DFT results

Compound  Space group  Case  Theory  Remark  Calculated min. direct gap [eV]  measured
AlGa2P3 (11-20) surface  P3m1  3.8 Å film  HSE06@PBE  -  2.923  -
In2SeS  P3m1  -  GLLB-SC  -  1.233  -
cristobalite silica (001) surface  P4_12_12  5.2 Å film  HSEsol  -  5.173  bulk SiO2 (P42/mnm): optical gap 8.75 eV (single crystal, 290 K, optical absorption threshold)
2H-MoTe2  P63/mmc  sheet, 2 layers  r2SCAN+rVV10  -  1.133  bulk MoTe2 (P63/mmc): smallest direct gap 1.06 eV (spectroscopic ellipsometry)
Sb2SSeTe  R3m  sheet, 3 layers  HSE06@PBE  -  0.615  -
ordered Ge0.25Si0.75 (010) surface  Pmc2_1  20.1 Å film, hydrogen-capped  DFT (PBEsol)  -  0.449  -
GePbSSe (010) surface  Pmn2_1  11.5 Å film  HSE06@PBE  -  1.163  -
CaClF  P3m1  2D sheet, 1 layer  LDA (VWN)  -  3.591  -
S2TlY (11-20) surface  R-3m  4.0 Å film  DFT-LDA  -  2.321  -
In2AlAs3  P3m1  -  hybrid DFT (HSE06)  -  0.765  -
MgAu2SiS4  Pmn21  sheet, 1 layer  DFT-LDA  -  1.892  -
BiInSb4Te9  Cm  2D sheet, 1 layer  PBE+D3(BJ)  -  0.787  -
rock-salt magnesium sulfide (001) surface  -  12.9 Å film  HSE06@PBE  -  4.269  -
GaO4ScZn  R3m  -  HSE03  -  3.965  -
wurtzite aluminum phosphide (10-10) surface  -  16.7 Å film  r2SCAN+D4  -  2.299  bulk AlP (F-43m): smallest direct gap 3.6 eV (298 K, at zone centre)
3R-MoSSe  R3m  sheet, 1 layer  hybrid DFT (HSE06)  -  2.055  -
AlBN2  -  (11-20) slab, about 8 Å thick ({110} on the underlying cubic axes), with As for the outermost Al  PBEsol0  -  4.569  -
magnesium tantalate (001) surface  P4_2/mnm  4.6 Å film  HSE06@PBE  -  3.647  MgTa2O6 (P42/mnm): optical gap 4.28 eV (at an unstated temperature, from the absorption edge in transmission, on a single crystal)
F6PdPt (11-20) surface  R-3  10.5 Å film  DFT (r2SCAN)  doubtful: the gap is so narrow that the bands may be crossed or inverted  0.083  -
Ga3Al2As2Sb3  Cm  (010) surface, 4.2 Å film  DFT (PBEsol)  -  1.392  -
O6SeTe  C2  -  r2SCAN+D4  -  2.982  -
rutile titanium dioxide (001) surface  P4_2/mnm  5.9 Å film  revPBE  -  2.752  bulk TiO2 (rutile, P42/mnm): smallest direct gap 3.2 eV
CsInTe3  P21/c  -  HSE06@PBE  -  1.814  -
PbSeSnTe  R3m  -  HSE06@PBE  -  0.168  -
GaAlN2  P3m1  (11-20) surface, 9.4 Å film  HSE06@PBE  -  3.616  -
hexagonal diamond (carbon)  -  -  DFT (PBE)  -  4.981  C (diamond, Fd-3m): smallest direct gap 7.12 eV (single crystal, 133 K, reflectance)
antimony trisulfide  C2/m  2D sheet, 1 layer  PBE+D3  -  1.357  bulk Sb2S3 (Pnma): smallest direct gap 1.72 eV (single crystal, direct, optical absorption)
orthorhombic antimony selenide  Pnma  2D sheet, 1 layer  HSE06@PBE  -  1.317  bulk Sb2Se3 (orthorhombic, Pnma): smallest direct gap 1.17 eV (298 K)
Pb4S2SnTe3 (11-20) surface  R-3m  4.4 Å film  DFT (PBEsol)  -  1.252  -
TlVO3  Pbcm  (010) surface, 16.4 Å film  DFT (PBEsol)  -  2.687  -
AlAs3Ga2In3P3 (010) surface  Cm  18.3 Å film  DFT (PBEsol)  -  0.840  -
Sn2SeTe  R-3m  (11-20) surface, 8.6 Å film  hybrid DFT (HSE06)  -  1.009  -